Computed values

compound & space group & system & expt. & method & result \\
\hline
Ba2BiTaO6 & C2/m, monoclinic & uniaxial strain ∥ [001]: +1.5% & - & HSE & a-axis lattice constant 10.47 Å; cell parameter along the b axis 5.997 Å; unit cell dimension c 6.184 Å; theoretical density 8.019 g/cc; mean nearest-neighbour distance 2.173 Å; minimum distance from Ta to its nearest neighbors 1.992 Å \\
C10H4Br2N4S4 & P21/c & at 2 GPa & C10H4Br2N4S4 (P21/c): a = 11.234, b = 6.05, c = 11.38 Å (single crystal, 296 K, single-crystal X-ray diffraction, on the paper's own axes) & r²SCAN+D3(BJ) & a-axis lattice constant 10.88 Å; cell parameter along the b axis 6.118 Å; unit cell dimension c 10.29 Å; theoretical density 2.417 g/cc; mean nearest-neighbour distance 1.346 Å; minimum distance from H to its nearest neighbors 1.077 Å \\
La8Cu2Ag & C2/m, monoclinic & -0.8% biaxial strain parallel to (010) & - & r²SCAN & a-axis lattice constant 18.72 Å; cell parameter along the b axis 5.322 Å; unit cell dimension c 7.073 Å; theoretical density 6.675 g/cc; mean nearest-neighbour distance 2.957 Å; minimum distance from La to its nearest neighbors 2.826 Å \\
Ag3Au3O4 & R-3m, rhombohedral & - & - & r²SCAN & a-axis lattice constant 6.566 Å; unit cell dimension c 13.32 Å; theoretical density 9.798 g/cc; mean nearest-neighbour distance 2.024 Å; minimum distance from Ag to its nearest neighbors 2.027 Å; longest Ag bond length in the first coordination shell 2.027 Å \\
PbP2O6 & P-31m & at 7.5 GPa & PbP2O6 (amorphous) at ambient pressure: density = 5 g/cm³ (melt-quenched glass) & GGA-PBEsol & a-axis lattice constant 4.522 Å; unit cell dimension c 5.405 Å; theoretical density 6.335 g/cc; mean nearest-neighbour distance 1.785 Å; mean distance between the phosphorus site and the 6 closest atoms 1.700 Å \\
FeMnCo2Ni8 & P-31m, trigonal & - & - & r²SCAN & a-axis lattice constant 4.315 Å; unit cell dimension c 8.095 Å; theoretical density 8.883 g/cc; mean nearest-neighbour distance 2.472 Å \\
C11H15CuCl2N2O2 & P1 & at 1 GPa & - & r²SCAN+D3(BJ) & a-axis lattice constant 5.692 Å; unit cell dimension c 9.463 Å; theoretical density 1.892 g/cc; mean nearest-neighbour distance 1.201 Å; longest H bond length in the first coordination shell 1.096 Å; (V − V0)/V0 -5.514 % \\
Pt3TiTeSe7 & Cm, monoclinic & +0.8% biaxial strain parallel to (001) & - & r²SCAN+D3(BJ) & a-axis lattice constant 11.71 Å; cell parameter along the b axis 7.449 Å; unit cell dimension c 8.408 Å; theoretical density 7.955 g/cc; mean nearest-neighbour distance 2.498 Å; minimum distance from Te to its nearest neighbors 2.643 Å \\
Ca6Mg2CN & P4/mmm, tetragonal & - & - & r²SCAN & a-axis lattice constant 5.091 Å; unit cell dimension c 10.13 Å; theoretical density 1.992 g/cc; mean nearest-neighbour distance 2.730 Å; minimum distance from Mg to its nearest neighbors 3.582 Å; longest Mg bond length in the first coordination shell 3.601 Å \\
Ca2Ti2As2OCl2 & I4/mmm, tetragonal & - & - & GGA-PBEsol & a-axis lattice constant 4.127 Å; unit cell dimension c 19.62 Å; theoretical density 4.101 g/cc; mean nearest-neighbour distance 2.493 Å; minimum distance from As to its nearest neighbors 2.711 Å; longest As bond length in the first coordination shell 2.711 Å \\
FeAl & Pm-3m & -0.8% biaxial strain in the (111) plane & unstrained FeAl (Pm-3m): density = 5.6 g/cm³; unstrained FeAl (body-centred cubic, Pm-3m): a = 2.913 Å & GGA-PBEsol & a-axis lattice constant 2.834 Å; theoretical density 6.045 g/cc; mean nearest-neighbour distance 2.448 Å; minimum distance from Al to its nearest neighbors 2.448 Å; longest Al bond length in the first coordination shell 2.473 Å; strain perpendicular to the (111) plane 0.372 % \\
Sc2IrCo & P4/mmm & P4/mmm order with 67% unlike pairs & - & GGA-PBEsol & a-axis lattice constant 4.445 Å; unit cell dimension c 3.147 Å; theoretical density 9.109 g/cc; mean nearest-neighbour distance 2.723 Å \\
Cr6Al2GaB6 & C2/m & +1% biaxial strain in the (100) plane & - & r²SCAN & a-axis lattice constant 6.514 Å; cell parameter along the b axis 11.09 Å; unit cell dimension c 4.166 Å; theoretical density 5.841 g/cc; mean nearest-neighbour distance 2.016 Å; minimum distance from Al to its nearest neighbors 2.272 Å \\
ZrMnPt2 & I-4m2, tetragonal & ferromagnetic alignment & - & GGA-PBEsol & a-axis lattice constant 3.910 Å; unit cell dimension c 8.253 Å; theoretical density 14.12 g/cc; mean nearest-neighbour distance 2.765 Å \\
MgCu2SiSSe3 & Cm, monoclinic & +1.6% biaxial strain parallel to (001) & - & HSE & a-axis lattice constant 8.068 Å; cell parameter along the b axis 8.098 Å; unit cell dimension c 6.618 Å; theoretical density 4.314 g/cc; mean nearest-neighbour distance 2.291 Å; minimum distance from Cu to its nearest neighbors 2.315 Å \\
In2AlPAs2 & Pm, monoclinic & uniaxial strain ∥ [001]: +1% & - & r²SCAN & a-axis lattice constant 7.195 Å; cell parameter along the b axis 4.157 Å; unit cell dimension c 10.33 Å; theoretical density 4.703 g/cc; mean nearest-neighbour distance 2.509 Å; minimum distance from Al to its nearest neighbors 2.374 Å \\